compound & symmetry & system & theory & remark & result & observed \\
\hline
scheelite-type ScVO4 & I41/a & -0.75% biaxial strain in the (001) plane & MS-B86bl & - & computed minimum direct band gap 2.627 eV & unstrained ScVO4 (I41/amd): optical gap 3.49 eV (77 K, lowest band of the luminescence excitation spectrum) \\
Ni4SiGe & Imma & - & MACE-MPA-0 (machine-learned potential) & - & volume 12 Å³/atom & - \\
Hf2VPt & P4/mmm & - & r2SCAN+SOC & - & volume 18 Å³/atom & - \\
ZnTe & - & +1.6% uniaxial strain along [111], other dimensions held & DFT-r2SCAN & without LO-TO splitting & ω_max(Γ) 172 cm⁻¹ & unstrained ZnTe (zinc blende, F-43m): highest zone-centre phonon 177 cm⁻¹ (single crystal, 300 K, off-resonance Raman) \\
Pb3Ge3Si2 & Pmm2 & - & optPBE-vdW & - & volume 30 Å³/atom & - \\
KIn3F4 & Pm & - & AM05 & - & electron band mass 0.53 m_e & - \\
Mg3PBr3 & Pm-3m & - & PET-OMAD-S (machine-learned potential) & without LO-TO splitting & ω_max(Γ) 250 cm⁻¹ & - \\
Ti4AsInN2 & P-6m2 & - & PET-OMat-S (machine-learned potential) & - & C44 106.4 GPa; Hill-averaged Poisson ratio 0.262; longitudinal wave velocity of the polycrystalline aggregate 6.473 km/s; shear sound speed (polycrystalline) 3.674 km/s; θ_D^el 506.7 K & - \\
W5MoSi2 & P-4m2 & - & DFT-PBEsol & without LO-TO splitting & ω_max(Γ) 334 cm⁻¹ & - \\
KLi2SbS4 & I-42m & +4.5% shear strain between [110] and [001] & DFT-r2SCAN & without LO-TO splitting & ω_max(Γ) 387 cm⁻¹ & - \\
φ-AgIn2 & I4/mcm & -1% biaxial strain in the (001) plane & DFT (LDA) & - & density of electronic states g(E) within roughly 0.2 eV on either side of the Fermi level 0.392 states/eV per atom & - \\
Hf2TaSe3Te3 & P3m1 & -1.5% biaxial strain in the (0001) plane & optB88-vdW & - & computed bandgap energy 0.0 eV & - \\
Ta3Ti2N5 & P-6m2 & - & DFT-r2SCAN & - & density of electronic states g(E) within roughly 0.2 eV on either side of the Fermi level 0.207 states/eV per atom; spin polarization P close to the Fermi level -54.93 %; highest spin moment of any atom 0.555 μ_B & - \\
Cs3RbN6I2 & P4 & - & DFT-PBEsol & - & incompressibility 15 GPa & - \\
CdHg4STe4 & Imm2 & - & DFT-PBEsol & - & ΔH_f -0.2 eV atom⁻¹ & - \\
Cu3AuSn4Sb4 & P-43m & - & DFT-PBEsol & - & ΔH_f 0.0 eV atom⁻¹ & - \\